Simulation summary

| Compound | Space group | Case | Method | Remark | Result | observed |
|---|---|---|---|---|---|---|
| Heusler TiFe₂Sn | Fm3̄m | -2.4% (001) biaxial strain | PBEsol | - | cell volume per atom 12.9 Å³ per atom | unstrained TiFe2Sn (Fm-3m): volume 13.96 Å³/atom (diffraction) |
| tetragonal palladium diarsenide (PdAs₂) | I4/mmm | - | vdW-DF-cx | without LO-TO splitting | highest Γ-point phonon frequency 178 1/cm | - |
| hexagonal vanadium diboride | - | - | MACE-MPA-0 (machine-learned potential) | - | formation energy from the elements -0.74 eV per atom | formation enthalpy -48.7 kcal/mol (298 K) |
| rhombohedral CdZnSn₂O₆ | R3 | - | PBE | - | calculated bandgap 1.13 eV | - |
| FeB-type titanium monosilicide | - | uniaxial strain ε = +1.6% along [001] | vdW-DF-C09 | - | density of states N(E) averaged over approximately EF ± 0.2 eV 0.311 states/eV per atom | - |
| rhombohedral PbHgSeTe | R3m | - | LDA | doubtful: it includes the strain energy of another functional's geometry | formation energy from the elements -0.24 eV per atom | - |
| Janus SnSSe | P3m1 | - | HSE06 | - | calculated bandgap 1.47 eV | SnSSe (alloy, P-3m1): band gap 1.59 eV (nanostructure, diffuse reflectance) |
| rhombohedral RbNi₃Al₈O₁₇ | R3m | - | r²SCAN | - | highest spin magnetic moment among all atomic sites 1.050 μB | - |
| hexagonal Au₂SnBi | P6̄m2 | - | PBEsol | - | mass density 12.52 g/cm^3; average distance from each atom to its closest neighbor 2.827 Å; cell length a 4.458 Å; mean bond length between the Au site and its 8 nearest neighbours 2.889 Å | - |
| trigonal ScGaN₂ | P3m1 | +2% (112̄0) biaxial strain | PBE | - | electron band mass 0.20 m_0 | - |
| 1T-SnSe2 | P-3m1 | +3% uniaxial strain along [1-100], other dimensions held | revPBE+D3(BJ) | doubtful: the gap is so narrow that the bands may be crossed or inverted | calculated lowest direct band-gap energy E_dir 0.359 eV | unstrained SnSe2 (CdI2 type, P-3m1): smallest direct gap 1.97 eV (single crystal, 77 K, allowed direct transitions, optical absorption edge) |
| monoclinic SnSiO₄ | C2 | at 4 GPa | PBEsol | - | calculated lowest direct band-gap energy E_dir 2.851 eV | - |